Calculations on VNICl3 in No. 2 with rVV10 yield a minimum optical phonon frequency ω_min at the Γ point (imaginary modes negative) of 46.00 cm^-1. With HSE, we obtain for GaZrCa in No. 129 (remark: without LO-TO splitting) an ω_max(Γ) of 219 cm^-1. Calculations on SnCdLi2Te4 in No. 121 with SOGGA11 yield a harmonic mean of the directional hole effective masses of 0.461 m_e. Calculations on ordered Sn0.75Ge0.25O2 in No. 71 with r²SCAN yield an average ε∞ of 4.148 and a directionally averaged long-wavelength refractive index of 2.037. With HISS, we obtain for Sn2AsS in No. 166 a mean density of states in a window of roughly ±0.2 eV centred on EF of 0.395 states/eV per atom. Calculations on RhCoPd2As2 in P-4m2 with HISS yield a mean density of states in a window of roughly ±0.2 eV centred on EF of 0.123 states/eV per atom. Calculations on Cs2MgI2Cl2 in I4/mmm (-2.25% uniaxial strain along [100]) with r2SCAN+D3(BJ)-ATM yield a mean atomic volume of 36.3 Å³/atom. Calculations on AlAg2CaS4 in No. 121 with SevenNet-0 (machine-learned potential) (remark: without LO-TO splitting) yield an ω_max(Γ) of 401 cm^-1. With GGA-PBEsol, we obtain for LaPtSb in F-43m a density of 9.786 g/cc, an average nearest-neighbour interatomic distance of 2.928 angstrom, a unit-cell parameter a of 6.763 angstrom and a ⟨d⟩ from the La site to its 4 NNs of 2.928 angstrom. With HSE, we obtain for Sr9PN5 in Cm a mean atomic volume of 23.3 Å³/atom. With OFR2, we obtain for Al3Fe5 in No. 229 a magnetic moment of 0.52 μB/atom. With PET-OMat-S (machine-learned potential), we obtain for YAcNa2TeS3 in No. 6 a speed of sound (shear waves, polycrystal) of 2.128 km/s and a Debye temperature from elastic wave velocities of 233.4 K. With r²SCAN, we obtain for TaRhIr2 in P4/mmm a Debye temperature from elastic wave velocities of 442.1 K. With HSE06+BSE, we obtain for ordered NaBr0.25Cl0.75 in No. 38 a lowest direct exciton binding energy of 1.320 eV, an optical gap (lowest bright exciton) of 4.256 eV and a n(589 nm) with excitonic effects of 1.650. Calculations on AgRbH2Cl4 in No. 23 (constrained to the RbAgH2Br4 lattice) with PBEsol+D3 yield a computed band gap Eg of 3.13 eV. Calculations on Ni2PtTi in No. 63 with SevenNet-0 (machine-learned potential) (remark: without LO-TO splitting) yield an ω_max(Γ) of 249 cm^-1. With PET-OMAD-S (machine-learned potential), we obtain for Cd3Se2Te in No. 156 a minimum optical phonon frequency ω_min at the Γ point (imaginary modes negative) of 18.65 cm^-1. Calculations on ordered AlP0.4As0.6 in No. 119 (under biaxial strain of -2% in the (110) plane) with GGA-PBEsol (remark: doubtful) yield an average ε∞ of 8.976 and a directionally averaged long-wavelength refractive index of 2.996. With LDA, we obtain for Nb2SrBaO6 in No. 225 (pressure: 10 GPa) a mean density of states in a window of roughly ±0.2 eV centred on EF of 0.210 states/eV per atom. With r2SCAN+rVV10, we obtain for ZnCdMgSe3 in No. 1 an electron effective mass m* of 0.15 m_e. Calculations on Ti2Hf2O in No. 123 (ε_[110] = +1%, uniaxial) with PET-OMAD-S (machine-learned potential) (remark: without LO-TO splitting) yield an ω_max(Γ) of 488 cm^-1. Calculations on CuGeAsTe in No. 160 (constrained to the CuSiAsTe lattice) with HSE yield a mean density of states in a window of roughly ±0.2 eV centred on EF of 0.164 states/eV per atom and a Fermi velocity averaged over the Fermi surface of 4.825 10⁵ m/s. With GGA-PBEsol, we obtain for rubidium silicide (RbSi) in No. 189 (remark: doubtful) an ε(0) of 8.7. With r2SCAN+D3(BJ), we obtain for ilmenite-type magnesium metagermanate (ε_[0001] = -1%, uniaxial) a mean atomic volume of 9.5 Å³/atom. In experiments on unstrained MgGeO3 (R-3), the volume is 9.67 Å³/atom (diffraction).